According to PET-MAD-S 1.6 (machine-learned potential), monoclinic Hg2ZnS2Se in #8 has a bulk modulus of 57 GPa. According to LDA, rhombohedral MgCrPCl in #160 has a volume of 18 Å³ per atom. According to r²SCAN, hexagonal intermetallic AgIn3 in #194 (remark: doubtful) has a density of states within about 0.2 eV of the Fermi level of 0.398 states/eV per atom. According to PBEsol+SOC, Pb in Fm-3m has a volume of 30 Å³ per atom. Measurements on it find a volume of 30.32 Å³/atom (diffraction). At the LAK level, orthorhombic lanthanum orthotantalate in #65 shows a formation energy of -3.4 eV per atom. According to GGA-PBE, trigonal intermetallic NiCu3Al6 in #156 has a magnetic moment of 0.0 μB per atom. According to GGA-PBE, rhombohedral lithium tantalum oxide (Li7TaO6) in #146 ((0001) plane strained biaxially by +0.5%) has a hole mass (harmonic mean over directions) of 1.165 m_e, an energy relative to the unstrained cell of 0.256 meV/atom and a mean in-plane stress, positive in tension of 0.849 GPa. According to GGA-PBEsol, cubic platinum monosilicide in #225 (remark: doubtful: it includes the strain energy of another functional's geometry) has a formation energy of -0.3 eV per atom. Measurements on PtSi (Pnma) find a formation enthalpy of -120 kJ/mol (298.15 K). According to GGA-PBEsol, monoclinic BST 50/50 in #6 has a volume of 12 Å³ per atom. At the GGA-PBE level, orthorhombic CdZn3S2Se2 in #35 ((100) plane strained biaxially by +2.4%) shows a lattice constant a of 7.903 Å, a lattice constant b of 8.278 Å, a lattice constant c of 5.838 Å, a density of 4.613 g/cm³, a mean distance to the nearest neighbour of 2.453 Å and a shortest distance from Zn to its first shell of neighbours of 2.402 Å. According to GGA-PBE, BaPSe3 in P21/c (-0.8% uniaxial strain along [001]) (remark: doubtful) has an electron effective mass of 1.00 electron masses. According to GGA-PBEsol, Bi2O2Se in I4/mmm has an elastic constant C33 of 126.3 GPa, an elastic constant C44 of 19.11 GPa, a Poisson's ratio (Hill average) of 0.325, a longitudinal speed of sound in a polycrystal of 3.727 km/s, a transverse speed of sound in a polycrystal of 1.898 km/s and an elastic Debye temperature of 240.6 K. In the lab, it shows a Poisson's ratio of 0.36, a longitudinal speed of sound of 3541 m/s, or 3.541 km/s and a transverse speed of sound of 1637 m/s. At the MACE-MPA-0+D3(BJ) (machine-learned potential) level, monoclinic ordered HfSe1.5Te0.5 in #11 shows a formation energy of -1.2 eV per atom. According to vdW-DF-cx, trigonal Sc2Ge2Se5 in #164 has a hole mass (harmonic mean over directions) of 0.587 m_e. According to GGA-PBEsol, tetragonal indium silver copper chloride (In2AgCuCl8) in #81 has a density of 3.385 g/cm³, a mean distance to the nearest neighbour of 2.352 Å, a lattice constant a of 5.538 Å, a lattice constant c of 10.95 Å and a mean distance from the In site to its 4 nearest neighbours of 2.383 Å. According to GGA-PBE, monoclinic Ga3Al3N5As in #8 has a volume of 13 Å³ per atom. According to PBE+D3(BJ), 3R-MoSSe has a volume of 18 Å³ per atom. At the MACE-MPA-0+D3(BJ) (machine-learned potential) level, InGa3TeSe3 in P3m1 shows a lowest optical phonon at the zone centre (negative if imaginary) of 21.38 cm⁻¹. At the BLYP level, monoclinic intermetallic AuCu5Sn6 in #12 ((010) plane strained biaxially by +3%) shows a computed band gap of 0.0 eV. According to GGA-PBEsol, tetragonal intermetallic Ti2Ag in #139 has a lowest optical phonon at the zone centre (negative if imaginary) of 131.3 cm⁻¹. At the rev-vdW-DF2 level, a 2D sheet of gallium monotelluride shows an ionization energy of 5.4 eV. According to GGA-PBEsol, tetragonal indium lithium oxide (InLiO) in #123 ((001) plane strained biaxially by +0.5%) has a density of states within about 0.2 eV of the Fermi level of 0.156 states/eV per atom, an energy relative to the unstrained cell of 0.167 meV/atom and a mean in-plane stress, positive in tension of 0.772 GPa. According to GGA-PBEsol, 2H-MoTe2 in P63/mmc (at 1.5 GPa) has an electron effective mass of 0.45 electron masses. At the RPBE level, MgCu2 Laves phase (under 20 GPa pressure) (remark: without LO-TO splitting) shows a highest zone-center phonon of 400 cm⁻¹. According to GGA-PBEsol, orthorhombic HgBe2S2Se in #44 has an electron effective mass of 0.47 electron masses. At the WC level, monoclinic intermetallic Hf4PtMg in #12 shows a computed band gap of 0.0 eV. At the GGA-PBEsol level, monoclinic gallium aluminum oxide (GaAlO3) in #8 ((001) plane strained biaxially by -1.5%) shows a computed band gap of 3.2 eV. In the lab, GaAlO3 (alloy, R-3c) shows a band gap of 6.45 eV (film, XPS energy-loss onset). At the HSE06@PBE level, MgSnGe2N4 in Cm shows a computed band gap of 1.6 eV. At the r²SCAN level, Ga3B2NP4 in R3m (+6.75% shear strain between [0001] and [11-20]) shows an energy relative to the unstrained cell of 15.03 meV/atom and a shear stress of 4.731 GPa. According to GGA-PBEsol, monoclinic TiC3O8 in #5 has a formation energy of -1.5 eV per atom. According to revTPSS, HfZr2TiO8 in I-4 (+2% uniaxial strain along [001]) has an electron effective mass of 2.84 electron masses. At the MACE-MPA-0 (machine-learned potential) level, tetragonal PrBi2O4Br in #123 shows a volume of 19 Å³ per atom. Experimentally, it has a volume of 17.89 Å³/atom (diffraction).